## PtPBr (P3m1), two-dimensional (2D) nanosheet, 3 layers
optB88-vdW results
remark: doubtful: it includes the strain energy of another functional's geometry
cleaving energy: 0.31 J/m2

## Na2Au3 (Immm), (100) surface, 9.5 Å film
GGA-PBE results
density of states N(E) averaged over approximately EF ± 0.2 eV: 0.195 states/eV per atom

## MgZn3O4 (Amm2)
GGA-PBEsol results
computed min. direct gap: 1.261 eV
lab value: Mg0.25Zn0.75O (alloy, wurtzite, P63mc): band gap 3.8 eV (film, 300 K, optical absorption)

## SiS2 (P21/c), sheet, 2 layers
MACE-MPA-0+D3(BJ) (machine-learned potential) results
cleaving energy: 0.28 J/m2

## ε-indium monoselenide, two-dimensional (2D) nanosheet, 1 layer
PET-OMAD-S+D3(BJ) (machine-learned potential) results
cleaving energy: 0.50 J/m2

## MnP-type platinum silicide, (001)-oriented surface, 8.9 Å film
GGA-PBEsol results
⟨dNN⟩: 2.399 Å
film thickness t from the outermost nuclear positions: 7.848 Å
smallest interatomic separation: 2.373 Å

## Li11Mg (P-6m2), neutral V_{Li} defect (site 3 of 6), 48-atom cell, Li-rich
MACE-MPA-0 (machine-learned potential) results
energy of formation: 0.59 eV

## R-niobium pentoxide (C2/m), (100)-oriented surface, 6.4 Å film
MACE-MPA-0 (machine-learned potential) results
surface energy: 0.71 J/m2

## chromium tetraboride (Immm), (110)-oriented surface, 9.7 Å film
GGA-PBEsol results
remark: doubtful
surface energy: 2.66 J/m2

## hcp Ni (P63/mmc)
GGA-PBEsol results
average volume per atom: 10.4 A^3/atom
lab value: Ni (Fm-3m): volume 10.94 Å³/atom (diffraction)

## Cr3C2 (Pnma), P substituting for C (7-fold site), 12.5% P
GGA-PBEsol results
density of states N(E) averaged over approximately EF ± 0.4 eV: 0.781 states/eV per atom

## triniobium octachloride (P-3m1)
DFT-LDA results
remark: doubtful
density of states N(E) averaged over approximately EF ± 0.4 eV: 0.251 states/eV per atom

## HfNbO4 (P-4m2)
MACE-MPA-0 (machine-learned potential) results
average volume per atom: 11.1 A^3/atom

## MoSeTe (P-3m1)
DFT-LDA results
remark: doubtful: it includes the strain energy of another functional's geometry
formation enthalpy: -0.46 eV per atom

## gamma''-iron mononitride
GGA-PBE results
remark: doubtful
average volume per atom: 9.6 A^3/atom
lab value: volume 9.99 Å³/atom (diffraction)

## HfTiZr2O8 (I-42m), Nb_{Hf} defect, 1 in 5
r2SCAN meta-GGA results
lattice constant a: 5.033 Å
c-axis length: 10.40 Å
average distance from the dopant site to its 8 nearest neighbors: 2.173 Å
relative change in volume per atom: -0.304 %